[r2SCAN+rVV10 shifted to the HSE06 gap] TlScIn2Cl6 [R-3]: n_⊥c (λ = 589 nm) = 2.12, refractive index for 589 nm light polarised parallel to the c-axis = 2.20
[r2SCAN] Na2MnTiS4 [P2/m]: magnetic polarization J = 0.39 T, electron spin polarisation at ε_F = 100 %
[r2SCAN] Ag2NiCr2S6 [C2/m]: main component V_zz of the EFG tensor at Ag = -19.9 ×10²¹ V/m², Ag quadrupolar asymmetry parameter η_Q = 0.08, main component V_zz of the EFG tensor at Ni = 1.64 ×10²¹ V/m², Ni quadrupolar asymmetry parameter η_Q = 0.13, magnitude of C_Q(Ni) = 6.41 MHz, frequency of the uppermost Ni NQR line = 3.21 MHz
[HSE06] Eu2ThH8 [Immm]: theoretical smallest direct band-gap energy E_g,dir = 1.25 eV
[r2SCAN+U] groutite (MnO(OH)): K_0 = 96 GPa; vs expt.: bulk modulus = 84 GPa (powder, energy-dispersive XRD in a multi-anvil press)
[r2SCAN+U] Ac2CoPuO8 [P-1]: conduction-band density-of-states effective mass = 1.4 m_0, conduction-band effective DOS at 300 K = 4.4e+19 cm^-3, energy distance to the next-lowest conduction band with the same spin orientation = 0.34 eV, ΔE from CBM to opposite-spin CBM = 0.29 eV, m_h* = 5.1 m_0, density of states effective mass of holes = 4.1 m_0
[r2SCAN] CaInNbO5 [C2/c]: minimum Nb–O interatomic distance = 1.97 angstrom, minimum In–O interatomic distance = 2.03 angstrom, minimum Ca–O interatomic distance = 2.30 angstrom
[r2SCAN] Sc4Co3Zn [P4/mmm]: modulus of rigidity (G) = 60.3 GPa, tensile modulus = 149 GPa, Poisson coefficient = 0.23, ρ_calc = 5.36 g/cm³, bulk modulus = 92.0 GPa, A_U = 0.02
[r2SCAN+rVV10] La3FeBr3 [P21/m]: minimum La–Fe interatomic distance = 2.17 angstrom, minimum La–Br interatomic distance = 2.97 angstrom
[r2SCAN] La2Cu3Ga [Pmm2]: main component V_zz of the EFG tensor at Ga = 9.56 ×10²¹ V/m², Ga quadrupolar asymmetry parameter η_Q = 0.30, magnitude of C_Q(Ga) = 39.5 MHz, frequency of the uppermost Ga NQR line = 20.1 MHz
[r2SCAN] La2YSn2 [P4/mbm]: magnetic polarization J = 0.048 T, electron spin polarisation at ε_F = -8 %
[r2SCAN] ZrMn4Pt15 [P4/mmm]: plasma energy = 4.05 eV, RMS Fermi velocity = 3.68 ×10⁵ m/s, figure of merit ρ_0λ = 12.7 ×10⁻¹⁶ Ω m², plasma frequency along the direction where it is lowest = 3.40 eV, largest principal value of ω_p = 4.33 eV, product of resistivity and electron mean free path along the most favourable axis = 11.3 ×10⁻¹⁶ Ω m²
[r2SCAN+rVV10] Tl3CeSm2S6 [C2/m]: VB1–VB2 splitting in the spin channel of the VBM = 0.94 eV, energy separation between the spin-up and spin-down valence-band maxima = 0.91 eV
[r2SCAN] La2MgPt3Ge4 [P-4m2]: average net Bader charge per La atom = 1.61 e, average net Bader charge per Mg atom = 1.56 e, average net Bader charge per Pt atom = -1.32 e, average net Bader charge per Ge atom = -0.21 e
[r2SCAN] Mn3Ga4 [C2/m]: mean atomic volume = 15 Å3/atom
[r2SCAN] BaAgW2O8 [P-1]: K_0 = 64 GPa
[r2SCAN] Ca2PtCu3Ge4 [P-4m2]: average net Bader charge per Ca atom = 1.42 e, average net Bader charge per Pt atom = -1.08 e, average net Bader charge per Cu atom = -0.24 e, average net Bader charge per Ge atom = -0.26 e
[r2SCAN+rVV10] Sn2TeSe6 [C2/m]: 44 component of the elastic stiffness tensor in Voigt notation = 18.2 GPa, 55 component of the elastic stiffness tensor in Voigt notation = 24.7 GPa, 66 component of the elastic stiffness tensor in Voigt notation = 23.0 GPa, 15 component of the elastic stiffness tensor in Voigt notation = 11.8 GPa, 25 component of the elastic stiffness tensor in Voigt notation = 7.8 GPa, 35 component of the elastic stiffness tensor in Voigt notation = 19.9 GPa
[r2SCAN+rVV10 shifted to the HSE06 gap] LaYSe3 [Pnma]: refractive index extrapolated to infinite wavelength = 2.80, high-frequency relative permittivity = 7.84, refractive index at a wavelength of 589 nm = 3.13, birefringence in the long-wavelength limit = 0.040, birefringence at 589 nm = 0.095, lowest photon energy with direct absorption coefficient α_dir ≥ 1 μm⁻¹ = 1.98 eV
[r2SCAN] Hf4IrCu3 [Pmmm], 193Ir Mössbauer spectrum: δ(Ir) relative to metallic Ir = 2.12 mm/s
[r2SCAN] ScRu2Ge2 [I4/mmm]: number of 3d electrons per scandium atom in filled states = 1.6, DOS-weighted average of E − E_F over occupied Sc 3d states = -1.96 eV, number of 4d electrons per ruthenium atom in filled states = 7.5, DOS-weighted average of E − E_F over occupied Ru 4d states = -2.28 eV, number of 4s electrons per germanium atom in filled states = 1.3, DOS-weighted average of E − E_F over occupied Ge 4s states = -9.41 eV
[r2SCAN] La2Pd3Si2 [C2/m]: K_0 = 96 GPa
[r2SCAN] LiCdSbF6 [P312]: theoretical VBM–CBM gap = 3.6 eV
[HSE06] ScMg2CBi [P4/mmm]: theoretical VBM–CBM gap = 0.0 eV
[r2SCAN] BaTiF6 [Fm-3m]: 11 component of the elastic stiffness tensor in Voigt notation = 113 GPa, 12 component of the elastic stiffness tensor in Voigt notation = 9.9 GPa, 44 component of the elastic stiffness tensor in Voigt notation = 4.2 GPa
[r2SCAN+rVV10] Rb2AgGdCl6 [Fm-3m], 155Gd Mössbauer spectrum: δ(Gd) relative to the SmPd3 source = 0.50 mm/s, electric quadrupole interaction parameter eQV_zz for gadolinium = 0.00 mm/s
[r2SCAN+SOC] C13H22N2O2 [P-1]: spin splitting ΔE_VB = 0.00 meV, linear-in-k valence-band spin-splitting parameter = 0.00 eV Å, conduction-band spin splitting = 0.00 meV, CB spin-splitting coefficient α = 0.00 eV Å
[r2SCAN+SOC] β-Li3AlF6: spin splitting ΔE_VB = 0.00 meV, linear-in-k valence-band spin-splitting parameter = 0.00 eV Å, conduction-band spin splitting = 0.00 meV, CB spin-splitting coefficient α = 0.00 eV Å
[r2SCAN+U+rVV10] Fe2VCl8 [C2/m]: heat of formation = -1.2 eV atom⁻¹
[r2SCAN] Rb2PbCuF6 [I4/m]: effective mass of electrons in the (001) plane = 6.8 m_0
[GW (G₀W₀@r2SCAN)] Ca3AsN [Pnma]: theoretical smallest direct band-gap energy E_g,dir = 2.12 eV, Z(VBM) = 0.75, QP weight at the CBM = 0.78, theoretical band gap with SOC = 2.09 eV, theoretical minimum vertical band gap in the presence of SOC = 2.09 eV
[r2SCAN] MnZnGa2 [P4/mmm]: number of 4p electrons per gallium atom in filled states = 2.6, DOS-weighted average of E − E_F over occupied Ga 4p states = -4.41 eV